Calculated properties

Crystal	Symmetry	Theory	Bulk modulus [GPa]	experiment
AlInSiGeO₇	P1	MACE-MPA-0 (machine-learned potential)	152	-
Al5NP4	R3m	MACE-MPA-0 (machine-learned potential)	101	-
rocksalt YSb	-	revTPSS	62	bulk modulus 58 GPa (synchrotron powder X-ray diffraction under pressure)
TiSSe	C2/m	PBE+D3(BJ)	43	-
Fe₂Co₂PdNi₃	Pmm2	PET-OMat-S (machine-learned potential)	108	-
ordered GaTe₀.₇₅S₀.₂₅	P3m1	PET-OMat-S+D3(BJ) (machine-learned potential)	25	-
L12-ordered CoPd₃	-	MACE-MPA-0 (machine-learned potential)	158	-
CaTiO2Se	P4/mmm	DFT-PBE	106	-
CdHgSe2	P-4m2	PET-OMat-S (machine-learned potential)	43	-
NiSb	Fm-3m	DFT-PBEsol	120	-
Cd6Se5Te	R3	bond-order (force field)	43	-
RuNiAl₂	Fm3̄m	DFT (r2SCAN)	199	-